{"formula": "SrNbSe3", "sg": "Pm-3m, No. 221", "xc": "BLYP", "E_form [eV per atom]": -1.10}
{"formula": "Ta3NbO10", "sg": "P1", "case": "-3% uniaxial strain along [100]", "xc": "PET-OMat-S+D3(BJ) (machine-learned potential)", "atomic volume [A^3/atom]": 12.0}
{"formula": "Ag3AuCd2Ge2S4Se4", "sg": "C2, No. 5", "xc": "DFT (PBEsol)", "atomic volume [A^3/atom]": 23.8}
{"formula": "BeAl2SiN4", "sg": "I-42m", "xc": "HSE06 hybrid DFT", "calculated VBM–CBM gap [eV]": 4.72}
{"formula": "neptunium monotelluride (NpTe)", "sg": "Fm-3m, No. 225", "xc": "r2SCAN meta-GGA", "density of states N(E) averaged over approximately EF ± 0.2 eV [states/eV per atom]": 2.474, "average electron speed at the Fermi level [10⁵ m/s]": 1.081, "near-EF spin polarization [%]": 85.65, "largest local spin magnetic moment μ_spin [Bohr magnetons]": 4.079}
{"formula": "BaCaZrTiO6", "sg": "P4mm, No. 99", "xc": "r2SCAN meta-GGA", "atomic volume [A^3/atom]": 13.6}
{"formula": "WMoRuNi", "sg": "Pmm2", "xc": "r2SCAN meta-GGA", "length of lattice vector a [Å]": 2.754, "lattice constant b [Å]": 4.322, "c lattice constant [Å]": 4.684, "density [g/cc]": 13.09, "average nearest-neighbor distance [Å]": 2.649, "shortest W nearest-neighbour distance [Å]": 2.674}
{"formula": "CsRbCa2As2", "sg": "P4mm", "xc": "DFT (PBEsol)", "E_form [eV per atom]": -0.86}
{"formula": "sodium ferrite (NaFeO2)", "sg": "P2/c, No. 13", "xc": "DFT (PBEsol)", "atomic volume [A^3/atom]": 10.4, "lab value": "NaFeO2 (Pna21): volume = 13.60 Å³/atom (diffraction)"}
{"formula": "ordered In0.75Al0.25P", "sg": "R-3m, No. 166", "case": "uniaxial strain ∥ [0001]: -3%", "xc": "PET-OMat-S (machine-learned potential)", "atomic volume [A^3/atom]": 19.6}
{"formula": "Ti2Cr2C3", "sg": "C2/m, No. 12", "xc": "SevenNet-l3i5 (machine-learned potential)", "atomic volume [A^3/atom]": 10.5}
{"formula": "Mg4HgS2Te3", "sg": "Cm, No. 8", "xc": "DFT (PBEsol)", "harmonic mean of the directional hole effective masses [m₀]": 0.584}
{"formula": "SiH8", "sg": "I-4m2, No. 119", "case": "external pressure of 2 GPa", "xc": "evGW@r2SCAN", "calculated VBM–CBM gap [eV]": 11.49}
{"formula": "Ti2Nb2CN", "sg": "P3m1, No. 156", "xc": "r2SCAN meta-GGA", "length of lattice vector a [Å]": 3.072, "c lattice constant [Å]": 9.790, "density [g/cc]": 6.382, "average nearest-neighbor distance [Å]": 2.139}
{"formula": "Cs2Mg2Zn6As3P3", "sg": "Fmm2", "case": "Fmm2 order with 57% unlike pairs", "xc": "PET-OMat-S (machine-learned potential)", "lowest zone-centre optic mode frequency (negative when imaginary) [1/cm]": 32.52}
{"formula": "Ta2O5", "sg": "Pmma", "xc": "mTASK", "calculated Eg^dir [eV]": 3.804, "lab value": "Ta2O5 (Amm2): band gap = 4.0 eV (powder, diffuse reflectance)"}